Computed values

tetradymite-type Bi2SeTe2 (space group R-3m), substitutional Si on the Te site (Si(Te)), substituted fraction x = 1/14
functional: N12
computed largest gap near E_F: 0.268 eV
experiment: undoped Bi2SeTe2 (kawazulite, rhombohedral tetradymite-type, R-3m): band gap = 0.28 eV (295 K, infrared transmission)

AgGaSTe (space group Cc)
functional: HSE06
computed largest gap near E_F: 1.572 eV
computed highest occupied to lowest unoccupied eigenvalue gap: 1.572 eV

Al7As5P2 (space group Imm2)
functional: GW (G0W0@r2SCAN)
computed largest gap near E_F: 2.053 eV
computed highest occupied to lowest unoccupied eigenvalue gap: 2.053 eV

Mg2O4Si (space group Cmc2_1), substitutional Mn on the Si site (Mn(Si)), substituted fraction x = 1/6
functional: HSE06
computed largest gap near E_F: 3.703 eV
computed highest occupied to lowest unoccupied eigenvalue gap: 3.703 eV
total spin magnetic moment of the cell: 3 Bohr magnetons
largest atomic spin magnetic moment: 2.697 Bohr magnetons
experiment: undoped Mg2O4Si (forsterite, Pnma): band gap = 8.8 eV (298 K, approximate value)

Bi2O2Se (space group I4/mmm), substitutional Si on the Se site (Si(Se)), substituted fraction x = 1/5
functional: HSE06
computed largest gap near E_F: 0.438 eV
computed highest occupied to lowest unoccupied eigenvalue gap: 0.438 eV
total spin magnetic moment of the cell: 2 Bohr magnetons

wurtz-stannite CdCu2S4Si, substitutional Ge on the S site (Ge(S)) (site 3 of 3), 12.5% Ge substitution
functional: HSE06
computed largest gap near E_F: 0.709 eV
computed highest occupied to lowest unoccupied eigenvalue gap: 0.697 eV
experiment: undoped CdCu2S4Si (wurtz-stannite, Pmn21): band gap = 2.45 eV (300 K, indirect)

AuInTe2 (space group P2_1), substitutional Sb on the Te site (Sb(Te)) (4-fold site), substituted fraction x = 1/16
functional: HSE06
computed largest gap near E_F: 0.357 eV
computed highest occupied to lowest unoccupied eigenvalue gap: 0.000 eV

wolframite-type ScNbO4 (space group P2/c), Fe substituting for Nb, 1 in 4
functional: DD-r2SCANH
computed largest gap near E_F: 2.979 eV
computed highest occupied to lowest unoccupied eigenvalue gap: 2.979 eV
total spin magnetic moment of the cell: 3 Bohr magnetons
largest atomic spin magnetic moment: 2.745 Bohr magnetons
experiment: undoped ScNbO4 (monoclinic wolframite-type, P2/c): band gap = 4.8 eV (powder, UV-vis diffuse reflectance)

Ga2HfMgO6 (space group R3), substitutional Zn on the Mg site (Zn(Mg)), substituted fraction x = 1/4
functional: DD-RSH-CAM
computed largest gap near E_F: 6.631 eV
computed highest occupied to lowest unoccupied eigenvalue gap: 6.631 eV

AlCsTe2 (space group I4/mcm), substitutional Si on the Al site (Si(Al)), substituted fraction x = 1/8
functional: PBEsol
remark: doubtful: the moment doesn't fit the electron count, so bands are partly filled on this k-mesh
computed largest gap near E_F: 1.103 eV
computed highest occupied to lowest unoccupied eigenvalue gap: 0.000 eV

AuCl4Rb (space group C2/c)
functional: M08-SO
computed largest gap near E_F: 6.260 eV
computed highest occupied to lowest unoccupied eigenvalue gap: 6.260 eV
experiment: optical gap = 2.37 eV (layered ABX4 type, monoclinic, powder absorption spectroscopy)

Hf3Sn2S3Se7 (space group P3m1), neutral S-on-Sn antisite (site 2 of 2), 45-atom cell
functional: DSH
computed largest gap near E_F: 1.745 eV
computed highest occupied to lowest unoccupied eigenvalue gap: 1.745 eV

Mg6O8Sn (space group Fm-3m), substitutional Au on the Mg site (Au(Mg)), substituted fraction x = 1/24
functional: HSE06
computed largest gap near E_F: 1.972 eV
computed highest occupied to lowest unoccupied eigenvalue gap: 1.972 eV
total spin magnetic moment of the cell: 1 Bohr magnetons
largest atomic spin magnetic moment: 0.556 Bohr magnetons

CoH6K2O8P2 (space group C2/m), neutral H-site vacancy (V(H)) (next to 1 P), 38-atom host supercell
functional: r2SCAN+rVV10
computed largest gap near E_F: 1.521 eV
computed highest occupied to lowest unoccupied eigenvalue gap: 1.521 eV

AgCs2F6Sc (space group Fm-3m)
functional: HSE06
computed largest gap near E_F: 5.718 eV
computed highest occupied to lowest unoccupied eigenvalue gap: 5.718 eV

BiCa2O6Sb (space group R-3), substitutional S on the O site (S(O)), 16.7% S substitution
functional: HSE06
computed largest gap near E_F: 3.248 eV
computed highest occupied to lowest unoccupied eigenvalue gap: 3.248 eV

GeHfO4 (space group P-42_1m)
functional: HSE06
computed largest gap near E_F: 4.421 eV
computed highest occupied to lowest unoccupied eigenvalue gap: 4.421 eV

Cl4Ta (space group C2/m), neutral Cl-site vacancy (V(Cl)) (site 1 of 3), 40-atom host supercell
functional: rVV10
computed largest gap near E_F: 0.604 eV
computed highest occupied to lowest unoccupied eigenvalue gap: 0.236 eV

SnPtS4 (space group P3m1), neutral S-on-Pt antisite, 24-atom cell
functional: r2SCAN+rVV10
computed largest gap near E_F: 0.267 eV
computed highest occupied to lowest unoccupied eigenvalue gap: 0.195 eV

AlGa3S2Se2 (space group P3m1)
functional: r2SCAN+D4
computed largest gap near E_F: 1.615 eV
computed highest occupied to lowest unoccupied eigenvalue gap: 1.615 eV

Sr3V2O8 (space group R-3m)
functional: HSE06
computed largest gap near E_F: 5.403 eV
computed highest occupied to lowest unoccupied eigenvalue gap: 5.403 eV
experiment: optical gap = 3.85 eV (rhombohedral, fundamental absorption boundary, optical absorption)

monoclinic Ge2In2O7, substitutional Co on the Ge site (Co(Ge)), substituted fraction x = 1/8
functional: HSE06
computed largest gap near E_F: 3.086 eV
computed highest occupied to lowest unoccupied eigenvalue gap: 3.086 eV
total spin magnetic moment of the cell: 5 Bohr magnetons
largest atomic spin magnetic moment: 3.222 Bohr magnetons
experiment: undoped Ge2In2O7 (C2/m): band gap = 4.43 eV

Ag2HgO4 (space group I4_1/a)
functional: r2SCAN+D4
computed largest gap near E_F: 0.908 eV
computed highest occupied to lowest unoccupied eigenvalue gap: 0.908 eV

Engel's salt (KMgH9C2O10)
functional: DD-RSH-CAM
computed largest gap near E_F: 10.19 eV
computed highest occupied to lowest unoccupied eigenvalue gap: 10.19 eV